## monteponite (cadmium oxide)
HSE06 results
unit-cell parameter a: 4.705 Å
measured: a = 4.689 Å (cubic, 300 K)

## C15 yttrium dialuminide
vdW-DF-cx results
unit-cell parameter a: 7.830 Å
measured: a = 7.86 Å (MgCu2 type (C15))

## cubic calcium zirconate (space group Pm$\bar{3}$m, No. 221)
rev-vdW-DF2 results
unit-cell parameter a: 4.117 Å
measured: a = 4.02 Å (diffraction)

## monoclinic zirconium triselenide (ZrSe$_{3}$) (space group P2$_{1}$/m, No. 11)
HSE06+D3 results
unit-cell parameter a: 5.297 Å
lattice constant b: 3.705 Å
lattice parameter c: 9.223 Å
unit cell parameter beta: 97.46 °
measured: a = 5.415, b = 3.753 Å (monoclinic quasi-1D ZrSe3, 300 K, powder XRD, on the paper's own axes)

## orthorhombic Ba$_{3}$Dy$_{2}$P$_{4}$S$_{16}$ (space group Pbcn, No. 60)
r2SCAN results
unit-cell parameter a: 19.276 Å
lattice constant b: 10.348 Å
lattice parameter c: 12.700 Å
measured: a = 19.112, b = 10.265, c = 12.602 Å (293 K, diffraction, on the paper's own axes)

## defect chalcopyrite zinc indium telluride
HSEsol results
unit-cell parameter a: 6.117 Å
lattice parameter c: 12.283 Å
measured: a = 6.122, c = 12.24 Å (defect chalcopyrite, 298 K)

## cubic carbon (C) (space group Fd$\bar{3}$m, No. 227)
revTPSS results
unit-cell parameter a: 3.561 Å
measured: a = 3.567 Å (diamond, natural diamond)

## SmRh2 (space group Fd-3m)
LAK results
unit-cell parameter a: 7.695 Å
measured: a = 7.537 Å (powder X-ray diffraction at room temperature)

## calciotantite (CaTa$_{4}$O$_{11}$)
revTPSS results
unit-cell parameter a: 6.232 Å
lattice parameter c: 12.350 Å
measured: a = 6.217, c = 12.271 Å (X-ray diffraction)

## orthorhombic iron oxychloride (FeOCl) (space group Pmmn, No. 59)
BLYP results
remark: it relaxed far from the starting structure
unit-cell parameter a: 3.450 Å
lattice constant b: 3.702 Å
lattice parameter c: 12.314 Å
measured: a = 3.302, b = 3.78, c = 7.917 Å (diffraction, on the paper's own axes)

## cubic GdIn$_{3}$ (space group Pm$\bar{3}$m, No. 221)
r2SCAN+D4 results
unit-cell parameter a: 4.613 Å
measured: a = 4.607 Å (single crystal, 295 K, X-ray diffraction)

## orthorhombic LaPt (space group Cmcm, No. 63)
B3LYP results
unit-cell parameter a: 4.047 Å
lattice constant b: 11.329 Å
lattice parameter c: 4.664 Å
measured: a = 3.974, b = 11.037, c = 4.558 Å (on the paper's own axes)

## monoclinic potassium triborate (KB$_{3}$O$_{5}$) (space group P2$_{1}$/c, No. 14)
B3LYP results
unit-cell parameter a: 9.521 Å
lattice constant b: 6.703 Å
lattice parameter c: 21.307 Å
unit cell parameter beta: 94.04 °

## hexagonal V$_{2}$CAs (space group P6$_{3}$/mmc, No. 194)
vdW-DF3-opt2 results
unit-cell parameter a: 3.095 Å
lattice parameter c: 11.316 Å
measured: a = 3.11, c = 11.3 Å (MAX phase)

## K2NiF4-type distrontium ruthenate
RPBE results
unit-cell parameter a: 3.925 Å
lattice parameter c: 13.012 Å
measured: a = 3.887, c = 12.747 Å (diffraction)

## Heusler LiPd$_{2}$Ge
optB86b-vdW results
unit-cell parameter a: 6.033 Å
measured: a = 6.01 Å (Heusler (L2_1A type), X-ray diffraction)

## triclinic Na$_{2}$Be$_{4}$(B$_{2}$O$_{5}$)(BO$_{3}$)$_{2}$ (space group P1, No. 1)
LDA results
unit-cell parameter a: 8.760 Å
lattice constant b: 12.558 Å
lattice parameter c: 15.083 Å
interaxial angle alpha: 90.02 °
unit cell parameter beta: 89.98 °
γ: 69.48 °

## MgGa2S4 (space group C2/c)
r2SCAN+D4 results
unit-cell parameter a: 12.737 Å
lattice constant b: 22.532 Å
lattice parameter c: 6.386 Å
unit cell parameter beta: 108.67 °

## hexagonal Zr$_{5}$Pb$_{3}$ (space group P6$_{3}$/mcm, No. 193)
r2SCAN-L results
unit-cell parameter a: 8.641 Å
lattice parameter c: 5.874 Å
measured: a = 8.529, c = 5.852 Å (diffraction)

## inverse spinel nickel ferrite (space group Imma, No. 74)
PBE0 results
unit-cell parameter a: 5.914 Å
lattice constant b: 5.892 Å
lattice parameter c: 8.303 Å

## CsCl-type YIr
PBEsol results
unit-cell parameter a: 3.385 Å
measured: a = 3.4 Å (diffraction)

## monoclinic K$_{3}$Cr$_{2}$P$_{3}$S$_{12}$ (space group P2$_{1}$/c, No. 14)
PBEsol results
unit-cell parameter a: 9.725 Å
lattice constant b: 12.302 Å
lattice parameter c: 19.268 Å
unit cell parameter beta: 113.76 °

## TlHgCl3 (space group Pnma)
HSEsol results
unit-cell parameter a: 9.194 Å
lattice constant b: 4.317 Å
lattice parameter c: 13.924 Å
measured: a = 9.16, b = 4.355, c = 14.04 Å (powder X-ray diffraction, on the paper's own axes)

## rhombohedral LiCa$_{3}$OsO$_{6}$ (space group R$\bar{3}$c, No. 167)
revPBE results
unit-cell parameter a: 9.432 Å
lattice parameter c: 10.932 Å
measured: a = 9.274, c = 10.78 Å (290 K, diffraction)

## zircon erbium orthovanadate
r2SCANh results
unit-cell parameter a: 7.043 Å
lattice parameter c: 6.218 Å
measured: a = 7.096, c = 6.273 Å (powder)

## brucite magnesium hydroxide
optB88-vdW results
unit-cell parameter a: 3.164 Å
lattice parameter c: 4.699 Å
measured: a = 3.14 Å (brucite)

## CeRhIn5 (space group P4/mmm)
vdW-DF2 results
unit-cell parameter a: 4.906 Å
lattice parameter c: 7.867 Å
measured: a = 4.652, c = 7.542 Å (x-ray diffraction)

## GaMo4S8 (space group F-43m)
PBE+U results
unit-cell parameter a: 10.361 Å
measured: a = 9.73 Å (single crystal, X-ray diffraction)

## cubic titanium tetrabromide
PBE0 results
unit-cell parameter a: 12.397 Å
measured: a = 11.27 Å (D1_1 (SnI4 type), diffraction)

## yuanjiangite (AuSn)
PBE results
unit-cell parameter a: 4.415 Å
lattice parameter c: 5.662 Å
measured: a = 4.32, c = 5.52 Å (NiAs type)

## SrMgSnSe4 (space group Fdd2)
PBE results
unit-cell parameter a: 22.095 Å
lattice constant b: 22.320 Å
lattice parameter c: 13.546 Å
measured: a = 21.76, b = 21.858, c = 13.406 Å (293 K, diffraction, on the paper's own axes)

## pyrite-type rhodium diselenide
LAK results
unit-cell parameter a: 6.193 Å
measured: a = 6.002 Å (pyrite, 66.7 at.% Se, X-ray powder diffraction)